DFT-PBEsol run on ordered Zn₀.₅Hg₀.₅Se (space group P4̄m2) finished: G_VRH = 19.45 GPa, Young's modulus E in the Hill approximation = 52.45 GPa, elastic stiffness constant C11 = 87.21 GPa, elastic stiffness constant C12 = 33.89 GPa, elastic stiffness constant C13 = 50.25 GPa, elastic stiffness constant C33 = 75.20 GPa
SevenNet-l3i5 (machine-learned potential) run on HfN (hafnium nitride) (space group P6̄2m), -3% biaxial strain in the (0001) plane finished: mean atomic volume = 12.3 A^3/atom; vs experiment: unstrained HfN (Fm-3m): volume 11.53 Å³/atom (diffraction)
DFT-r2SCAN run on ZrCo4Cu (space group F-43m), spins parallel (remark: doubtful) finished: mean atomic volume = 12.7 A^3/atom
DFT-r2SCAN run on CuN₂P (space group I4̄2d), +2.4% biaxial strain in the (001) plane finished: energy at which optical absorption first reaches 10 per micrometre = 3.475 eV, R(589 nm) = 18.94 %, n(589 nm) = 2.541, Im(ñ) at 589 nm = 0.000, n(193 nm) = 2.198, Im(ñ) at 193 nm = 0.831
DFT-r2SCAN run on CdZn₂BiSb (cadmium zinc bismuth antimonide) (space group P3̄m1) finished: calculated bandgap = 0.00 eV
DFT-r2SCAN run on CrPt₄CoP (chromium platinum cobalt phosphide) (space group P4/mmm), on the lattice of CrPt4PdP finished: average distance from each atom to its closest neighbor = 2.549 Å, average nearest-neighbor distance at the 12-coordinate Co site = 2.752 Å
MACE-MPA-0 (machine-learned potential) run on intermetallic HfMn₃Mg₈ (space group P3m1) finished: formation energy from the elements = 0.39 eV atom⁻¹
TM run on S₅Sn₃Te (space group P3m1) finished: electronic density of states near the Fermi level (within about 0.2 eV) = 0.179 states/eV per atom
rVV10 run on Mo2ReS3Se3 (space group Cm) finished: formation energy from the elements = -0.58 eV atom⁻¹
DFT-PBEsol run on Au₄BiIn₂Sb (space group Cmme) (remark: doubtful) finished: electronic density of states near the Fermi level (within about 0.4 eV) = 0.419 states/eV per atom
PET-OMat-S (machine-learned potential) run on intermetallic NbPt₇ (space group Fm3̄m) finished: bulk modulus = 239 GPa
PBEsol+DMFT run on Mn₃B₄ (manganese boride) (space group Immm) finished: largest local d moment surviving at long times in the paramagnet = 1.198 μ_B, maximum equal-time d-shell moment = 2.182 μ_B, quasiparticle mass enhancement = 2.989
r2SCAN+rVV10 run on intermetallic Ti₂NbPt (space group Ama2) finished: formation energy from the elements = -0.66 eV atom⁻¹
rVV10 run on HfVPt2Se8 (space group P2/m), spins alternating (001) planes finished: magnetic moment per atom = 0.00 μB per atom
DFT-HSE06 run on intermetallic Hf₂VW₃ (space group P4/mmm) finished: formation energy from the elements = 0.23 eV atom⁻¹
DFT-PBEsol run on intermetallic Fe₅Al₃ (space group Im3̄m), +2% biaxial strain in the (001) plane, other dimensions held finished: magnetic moment per atom = 0.58 μB per atom
SCAN run on NbB₄ (niobium boride) (space group Immm) finished: electronic density of states near the Fermi level (within about 0.2 eV) = 0.286 states/eV per atom
SevenNet-0 (machine-learned potential) run on HgPSb (space group R3m) (remark: doubtful: it relaxed to a cell whose proportions differ from the given one's by over 8%) finished: bulk modulus = 17 GPa
MACE-MPA-0 (machine-learned potential) run on N₂NbO₄Sr₂Ta (space group I4) finished: mean atomic volume = 13.6 A^3/atom
r2SCAN-L run on CS₂ (space group Cmce) finished: orientationally averaged effective hole mass (harmonic average) = 1.827 m_0, median energy of optical excitations = 4.188 eV
rev-vdW-DF2 run on trigonal Se (space group P3121), +1.5% uniaxial strain along [11-20] (remark: without LO-TO splitting) finished: highest optical phonon frequency at Γ = 198 cm⁻¹; vs experiment: unstrained Se (chain-structured selenium, P3121): highest zone-centre phonon 236 cm⁻¹ (powder, Raman spectroscopy)
DFT-r2SCAN run on A15 Mo₃Si (space group Pm3̄n), -4.5% uniaxial strain along [001] finished: mean atomic volume = 14.3 A^3/atom; vs experiment: unstrained Mo3Si (Pm-3n): volume 14.58 Å³/atom (diffraction)
TM run on intermetallic CrRh₂Pb (space group I4/mmm), -1% biaxial strain in the (001) plane finished: magnetic moment per atom = 0.00 μB per atom
DFT-PBEsol run on MnPdNi4 (space group F-43m), spins up-up-down-down finished: electronic density of states near the Fermi level (within about 0.4 eV) = 1.389 states/eV per atom, maximum atom-resolved spin moment = 3.666 μ_B, E − E(FM start) = 21.67 meV per Mn atom